- GaHfScZn [P4mm]: r²SCAN formation energy from the elements -0.43 eV per atom
- Ba2LaGaTe5 [Cmc21]: r²SCAN+rVV10 energy above the ground-state hull 13 meV atom⁻¹, cohesive energy 4.27 eV per atom, crystallographic density D$_x$ 5.64 g/cm^3, energy of formation including the spin-orbit interaction -1.575 eV per atom
- Au$_6$Pd [R$\bar{3}$m]: r²SCAN intraband plasma frequency 7.28 eV, v$_F$,rms 11.3 ×10⁵ m/s, figure of merit ρ$_{0λ}$ 10.8 ×10⁻¹⁶ Ω m², lowest Drude plasma frequency 6.80 eV, maximum Drude plasma frequency 7.51 eV, resistivity × MFP along the best axis 10.4 ×10⁻¹⁶ Ω m²
- SrCa2Mg2 [P4/mbm]: r²SCAN intraband plasma frequency 3.36 eV, v$_F$,rms 4.25 ×10⁵ m/s, figure of merit ρ$_{0λ}$ 21.2 ×10⁻¹⁶ Ω m², lowest Drude plasma frequency 2.98 eV, maximum Drude plasma frequency 4.03 eV, resistivity × MFP along the best axis 15.7 ×10⁻¹⁶ Ω m²
- Bi$_2$Pd$_6$Si [Immm]: r²SCAN average imaginary part of the interband relative permittivity (800–2500 nm) 40
- dimanganese arsenide [Pnma]: r²SCAN volume per atom 15.3 Å^3/atom [lab value: Mn2As (P4/nmm): volume = 14.86 Å³/atom (diffraction)]
- germanium monosulfide [P4$_2$/mnm]: r²SCAN electron effective mass m* 0.32 m₀
- CuF$_6$GaZn [P$\bar{3}$1c]: r²SCAN interband absorption onset energy 7.08 eV, solar absorptivity of the opaque material 94 %, daylight transmittance of a 10 nm film 95 %, width of the hyperbolic frequency range 0.00 eV, average imaginary part of the interband relative permittivity (800–2500 nm) 0.50
- mascagnite (ammonium sulphate): r²SCAN+rVV10 energy above the ground-state hull 6 meV atom⁻¹, cohesive energy 3.76 eV per atom, crystallographic density D$_x$ 1.82 g/cm^3 [lab value: density = 1.77 g/cm³ (orthorhombic, 298 K)]
- InNiPr [P$\bar{6}$2m]: r²SCAN R at λ = 450 nm 53 %, R at λ = 550 nm 56 %, R at λ = 633 nm 58 %, R at λ = 650 nm 57 %
- CsBiCo2Cl8 [R-3]: HSE calculated E$_{gap}$ 4.08 eV
- BiNiO$_8$V$_2$ [P$\bar{3}$m1]: r²SCAN+U 6s orbital population per Bi atom (occupied states) 1.6, occupied Bi 6s band center relative to the valence band maximum -8.49 eV, 6p orbital population per Bi atom (occupied states) 1.1, occupied Bi 6p band center relative to the valence band maximum -4.43 eV, 3d orbital population per Ni atom (occupied states) 8.1, occupied Ni 3d band center relative to the valence band maximum -2.94 eV
- Sr3Ag2Si4 [C2/m]: r²SCAN real permittivity ε′ at 633 nm 5.1, optical dielectric constant (imaginary part, 633 nm) 13
- Ge$_3$La$_2$Rh$_4$Zn [P$\bar{4}$m2]: r²SCAN average imaginary part of the interband relative permittivity (800–2500 nm) 36
- La$_2$NiSi [Amm2]: r²SCAN average imaginary part of the interband relative permittivity (800–2500 nm) 36
- Mn$_2$TiV$_6$ [C2/m]: r²SCAN 3d orbital population per Ti atom (occupied states) 3.0, mean energy of the filled titanium 3d states measured from the Fermi level -1.72 eV, 3d orbital population per V atom (occupied states) 4.0, mean energy of the filled vanadium 3d states measured from the Fermi level -1.58 eV, 3d orbital population per Mn atom (occupied states) 6.0, mean energy of the filled manganese 3d states measured from the Fermi level -1.72 eV
- PdRh$_2$W [Pmmn]: r²SCAN shear modulus of elasticity 110 GPa, Young's modulus 292 GPa, transverse contraction ratio 0.33, crystallographic density D$_x$ 14.4 g/cm^3, bulk modulus (K) 288 GPa, universal anisotropy 0.16
- MgSnSi2O6 [C2/c]: r²SCAN shifted to the HSE06 gap n(0) 1.79, electronic dielectric constant 3.20, real part of the complex refractive index at 589 nm 1.83, birefringence in the long-wavelength limit 0.068, birefringence at 589 nm 0.081, Abbe's number 26
- AgPuRuO6 [C2/c]: r²SCAN+U volume per atom 13.3 Å^3/atom
- C5H3NO3S [Pna21]: HSE calculated E$_g$^dir 3.19 eV, calculated band gap with SOC 3.15 eV
- C$_{20}$H$_{24}$ [R$\bar{3}$]: r²SCAN+rVV10 average QTAIM atomic volume of C 11.1 Å^3, average QTAIM atomic volume of H 6.7 Å^3
- EuPd2Si2 [I4/mmm]: r²SCAN ħω_p (intraband, unscreened) 4.10 eV, lowest unscreened intraband plasma energy over electric-field directions 3.95 eV, lowest plasmon energy ħω_pl 15.04 eV, −Re(ε)/Im(ε) at a wavelength of 633 nm 0.99, solar absorptivity of the opaque material 37 %, daylight transmittance of a 10 nm film 49 %
- CoFeO$_8$P$_2$ [P2$_1$/m]: r²SCAN+U shifted to the HSE06 gap direct absorption onset at α = 1 μm⁻¹ 2.96 eV, calculated offset of the absorption onset above the band gap 0.13 eV, direct absorption onset at α = 10 μm⁻¹ 3.04 eV, direct absorption coefficient at 589 nm 0.00 per μm, ideal solar conversion efficiency of a 0.5 micron thick PV cell without phonon-assisted absorption 5.3 %
- Rh$_3$Ta [R$\bar{3}$m]: r²SCAN volume per atom 14.4 Å^3/atom [lab value: Rh3Ta (Pm-3m): volume = 14.38 Å³/atom (diffraction)]
- K$_2$PaS$_3$ [C2/m]: r²SCAN+rVV10 energy above the ground-state hull 0.0 meV atom⁻¹, cohesive energy 4.79 eV per atom, crystallographic density D$_x$ 4.03 g/cm^3, energy of formation including the spin-orbit interaction -1.802 eV per atom
- CuF$_5$Rb$_3$ [P4/mbm]: r²SCAN+U total magnetic moment per atom 0.11 μB/atom
- Ba$_3$O$_9$PaV$_2$ [Cm]: r²SCAN+U calculated E$_{gap}$ 0.85 eV
- SrNi4Zn8 [I4/mmm]: r²SCAN 3d orbital population per Ni atom (occupied states) 9.1, mean energy of the filled nickel 3d states measured from the Fermi level -1.76 eV, 3d orbital population per Zn atom (occupied states) 10, mean energy of the filled zinc 3d states measured from the Fermi level -7.53 eV
- BaPtAl2 [Cmcm]: r²SCAN (remark: metallic, and in good metals electrons carry most of the heat) Pugh's ductility index (B/G) 2.10, compressional wave velocity 3.94 km/s, speed of sound (transverse waves) 2.12 km/s, mean sound speed 2.37 km/s, Debye temperature (Θ$_D$) 243 K, κ$_{min}$ 0.54 W m⁻¹ K⁻¹
- P [P-3m1]: r²SCAN+rVV10 shear modulus of elasticity 29.3 GPa, Young's modulus 68.3 GPa, transverse contraction ratio 0.16, crystallographic density D$_x$ 2.38 g/cm^3, bulk modulus (K) 17.3 GPa, universal anisotropy 11 [lab value: P (P4 molecular solid): density = 1.82 g/cm³ (298 K); P (red): bulk modulus = 10.9 GPa (298 K); P (white, I-43m): shear modulus = 1.77 GPa, Young's modulus = 4.61 GPa, Poisson's ratio = 0.335]
- Ga$_3$MgNi$_2$ [Cmcm]: r²SCAN ħω_p (intraband, unscreened) 5.40 eV, lowest unscreened intraband plasma energy over electric-field directions 4.14 eV, lowest plasmon energy ħω_pl 14.55 eV, −Re(ε)/Im(ε) at a wavelength of 633 nm 0.33, solar absorptivity of the opaque material 37 %, daylight transmittance of a 10 nm film 32 %
- Au$_{10}$BiCa [Pmmm]: r²SCAN average imaginary part of the interband relative permittivity (800–2500 nm) 45